GW (G0W0@HSE06) gives Ta3Cl7 (space group Cmce) (start: HSE06) a calculated bandgap of 2.51 eV. hybrid DFT (HSE06) gives β-bismuth monoiodide a calculated bandgap of 1.12 eV. When it is measured, the band gap is 0.14 eV (ARPES on cleaved).